Computed values

When SbBrF2 [Pca21] is calculated with HSE06, the calculated Eg is 4.93 eV.
We ran HSE06+D3 on MgIn2Se4 [R-3m] and found that its calculated Eg is 1.39 eV.
When LaBe2N2 [P4/mbm] is calculated with r²SCAN+rVV10, the calculated Eg is 0.00 eV.
When PbY4Si3O13 [P63] is calculated with HSE06, the calculated Eg is 5.94 eV.
We ran PBEsol on Zr7TiNi4 [Imma] and found that its calculated Eg is 0.00 eV.
When Al2GeSe [I-42d] is calculated with HSE06, the calculated Eg is 1.79 eV.
When HgCdZn2S4 [I-42m] is calculated with G0W0 with spin-orbit coupling, the calculated Eg is 2.20 eV.
When Cs4Mg3Cl2F8 [Cmce] is calculated with HSE06, the calculated Eg is 6.97 eV.
We ran r²SCAN on TaBi7H2 [P-3] and found that its calculated Eg is 0.00 eV.
We ran HSE06 on Cs3CdGaO4 [P212121] and found that its calculated Eg is 3.52 eV.
When ZnGe2F6 [P-3] is calculated with r²SCAN, the calculated Eg is 3.99 eV.
We ran r²SCAN+U on Cu2Ta4O11 [P21/c] and found that its calculated Eg is 2.10 eV.
We ran HSE06 on half-Heusler TiNiSn and found that its calculated Eg is 0.60 eV.
When PtSnSe [Pca21] is calculated with HSE06, the calculated Eg is 0.65 eV.
When BeGe4O9 [C2/m] is calculated with HSE06, the calculated Eg is 4.33 eV.
We ran evGW0 on Cs2AlTi2BO8 [I-42d] and found that its calculated Eg is 7.32 eV.
When Nb2MoSe [P42/nbc] is calculated with r²SCAN, the calculated Eg is 0.00 eV.
When MgCo2P2 [I4/mmm] is calculated with r²SCAN, the calculated Eg is 0.00 eV.
We ran r²SCANh on Ga2Te [P42/ncm] and found that its calculated Eg is 0.95 eV.
When MgHgSn2P4 [I-42m] is calculated with HSE06, the calculated Eg is 0.96 eV.
When cubic perovskite CsVF3 is calculated with HSE06, the calculated Eg is 4.90 eV.
When Ruddlesden-Popper Sr2TiO4 [I4/mmm] is calculated with r²SCAN, the calculated Eg is 2.43 eV. When Sr2TiO4 (I4/mmm) is measured, the band gap is 3.25 eV (powder, photoelectrochemical photocurrent spectrum).
We ran HSE06 on HfB2O5 [I41/amd] and found that its calculated Eg is 6.56 eV.
We ran HSE06 on CaThTa2O8 [C2] and found that its calculated Eg is 5.81 eV.
We ran r²SCAN+rVV10 on Hf5AuBi2 [Cmcm] and found that its calculated Eg is 0.00 eV.
We ran r²SCAN on LiLuF4 [P-42c] and found that its calculated Eg is 7.61 eV. As measured, LiLuF4 (scheelite, I41/a) has a band gap of 10.4 eV (single crystal).
When (ClF2)(BF4) [Amm2] is calculated with r²SCAN+rVV10, the calculated Eg is 3.58 eV.
We ran r²SCAN on TlPbZrTaO6 [Pmn21] and found that its calculated Eg is 2.73 eV.
When CsRbTlAsTe3 [P213] is calculated with HSE06, the calculated Eg is 1.84 eV.
We ran G0W0 with spin-orbit coupling on thiogallate-type CdAl2S4 and found that its calculated Eg is 4.66 eV. As measured, it has a band gap of 4.2 eV (tetragonal, approximate).
When garnet-type Li3Sm3Te2O12 is calculated with r²SCANh (remark: 4f levels left out), the calculated Eg is 5.24 eV.
We ran HSE06 on Zn2OSe [I-42d] and found that its calculated Eg is 1.83 eV.